Task: estimate the r2SCAN meta-GGA result for MgPdTe (space group #216).
Answer: volume 21 Å³/atom

Q: What does r2SCAN+rVV10 give for GeSb4Po7 (space group #164)?
A: The volume is 33 Å³/atom.

Task: estimate the AFQMC on the volume (with the RPA's size correction and r2SCAN's curve) result for elpasolite Rb2NaAlF6 (space group Fm-3m).
Answer: bulk modulus by AFQMC 56 GPa and volume by AFQMC 13.98 Å³ per atom

Q: What does HSE06 hybrid DFT give for BaMoTeO5F2 (space group #14)?
A: The calculated least direct gap is 3.90 eV and the calculated band gap with spin-orbit coupling is 3.89 eV.

Q: What does r2SCAN meta-GGA give for La4Ni3Zn (space group #25)?
A: The bulk modulus is 50 GPa.

Q: What does r2SCAN+DMFT at 600 K with a fixed double counting, paramagnetic give for CsMo6Te7 (space group #148)?
A: The paramagnet's gap by DMFT is 0.0 eV, the mass enhancement by DMFT is 1.06, the electronic heat capacity coefficient γ by DMFT, per formula unit is 14.0 mJ/(mol K²), the instantaneous local moment by DMFT is 1.731 μB and the lasting local moment by DMFT is 0.09 μB.

Task: estimate the r2SCAN meta-GGA result for the (11-22) facet of ScPt2B (space group #180).
Answer: surface energy 1.9 J/m2

Q: What does r2SCAN meta-GGA give for Nb3O (space group #167)?
A: The magnetic moment is 0.0 μB/atom.

Task: estimate the r2SCAN+rVV10 result for the (100) surface of NaGaTe2 (space group I4/mcm).
Answer: surface energy 0.3 J/m2

Task: estimate the the RPA on the bulk modulus (on r2SCAN's orbitals) result for Ca2MgWO6 (space group P21/c).
Answer: bulk modulus by the RPA 150.8 GPa

Task: estimate the r2SCAN+U fit to orders result for Li2VF6 (space group #136) (transition: Curie).
Answer: Curie-Weiss temperature by the fit to orders 1 K

Q: What does HSE06 hybrid DFT give for 2H-molybdenum(IV) telluride?
A: The calculated least direct gap is 1.41 eV.
Measurements on it find a smallest direct gap of 1.06 eV (roughly, as the A exciton's energy, at an unstated temperature, by spectroscopic ellipsometry, on exfoliated multilayer flakes).

Q: What does r2SCAN meta-GGA give for the (102) facet of Mn2FeGa3 (space group #123)?
A: The surface energy is 1.2 J/m2.

Task: estimate the derived from the RPA on formation and cohesion (on r2SCAN's orbitals) result for ilmenite-type zinc metatitanate.
Answer: formation energy per O atom by the RPA -4.37 eV

Task: estimate the the RPA on the volume (on r2SCAN's orbitals) result for Al2Si2O5(OH)4 (space group #1).
Answer: volume by the RPA 9.74 Å³ per atom
When it is measured, the volume is 9.67 Å³/atom (2 K, diffraction).

Q: What does HSE06 hybrid DFT give for TiO(SO4)·H2O (space group #19)?
A: The calculated band gap is 4.2 eV.